Computed values

Crystal & Space group & System & experiment & Method & Mean atomic volume [Å^3/atom] \\
\hline
Re$_{2}$S$_{3}$Se & #6 & - & - & vdW-DF2 & 21 \\
RuRhCo$_{8}$ & #156 & -2% axial strain in the [11-20] direction & - & GGA-PBE & 11 \\
fluorite-type SrCl$_{2}$ & - & - & volume = 28.23 Å³/atom (diffraction) & r²SCAN & 29 \\
Ge & Ia-3 & - & Ge (Fd-3m): volume = 22.64 Å³/atom (298 K, diffraction) & PET-MAD-S 1.6 (machine-learned potential) & 21 \\
3C-SiC & F-43m & +0.75% biaxial strain in the (110) plane & unstrained SiC (F-43m): volume = 10.35 Å³/atom (diffraction) & EDIP (force field) & 10 \\
Ti2MoPtSi4 & Pm & - & - & r²SCAN & 15 \\
trigonal K$_{3}$NaSe$_{2}$O$_{8}$ & - & +3% axial strain in the [1-100] direction & unstrained K3NaSe2O8 (P-3m1): volume = 16.29 Å³/atom (diffraction) & MACE-MPA-0 (machine-learned potential) & 17 \\
LaTaP$_{2}$Cl$_{2}$ & #166 & under 4 GPa & - & GGA-PBE & 22 \\